Calculated properties

In the lab, KAgSe (P4/nmm) shows a volume of 25.84 Å³/atom (diffraction). When KAgSe (Cmcm, no. 63) is calculated with r2SCAN meta-GGA, the volume per atom is 29.3 Å³/atom. We ran DFT (PBEsol) on NbTi$_3$Sb$_2$P$_2$ (P3m1, no. 156) (ε_[0001] = +1.5%, uniaxial) and found that its lowest zone-center optical phonon frequency (negative if imaginary) is 97.66 1/cm. We ran r2SCAN meta-GGA on TaRhNi$_4$ (F-43m, no. 216) (under biaxial strain of +1.5% in the (001) plane, other dimensions fixed) and found that its lowest zone-center optical phonon frequency (negative if imaginary) is 110.6 1/cm. We ran HSE06 hybrid DFT on NbRh$_2$ (Fd-3m, no. 227) and found that its D(E) averaged from about 0.2 eV below to about 0.2 eV above E$_F$ is 1.122 states/eV per atom. When RbLiTe (P4/nmm, no. 129) is calculated with PET-OMat-S (machine-learned potential), the B$_0$ is 18 GPa. We ran SevenNet-0 (machine-learned potential) on ZrTi$_3$N$_2$S$_2$ (P3m1, no. 156) and found that its volume per atom is 12.7 Å³/atom. We ran r2SCAN meta-GGA on Ga5AlN6 (Cmmm) (+1% biaxial strain in the (001) plane) and found that its volume per atom is 9.3 Å³/atom. When CdPb$_2$I$_6$ (C2/m, no. 12) is calculated with DFT-LDA, the m$_e$* is 0.38 m_0. When Li4AgCl5 (R3m) (+2% uniaxial strain along [1-100], other dimensions held) is calculated with DFT (PBEsol) (remark: without LO-TO splitting), the highest-frequency Γ mode without LO–TO splitting is 408 1/cm. We ran r2SCAN meta-GGA on TiCu$_3$ (P6$_3$/mmc, no. 194) and found that its phonon resistivity ρ$_{ph}$ perpendicular to c at T = 300 K is 40.41 μΩ·cm, its ρ$_c$ (phonon-limited, 300 K) is 56.46 μΩ·cm, its electron-phonon coupling strength λ is 0.614 and its conduction-electron mean free path at 300 K is 2.409 nm. When Rb$_3$OI (Pm-3m, no. 221) is calculated with DFT-LDA, the hole effective mass (harmonic mean over directions) is 0.879 m_0, the Hill-averaged shear modulus G$_H$ is 13.73 GPa, the E$_{VRH}$ is 34.27 GPa, the C$_{11}$ is 48.55 GPa and the C$_{12}$ is 9.73 GPa. We ran PET-OMat-S (machine-learned potential) on ZrNi2Si2 (I4/mmm) (-2.25% biaxial strain in the (110) plane) and found that its lowest zone-center optical phonon frequency (negative if imaginary) is 150.6 1/cm.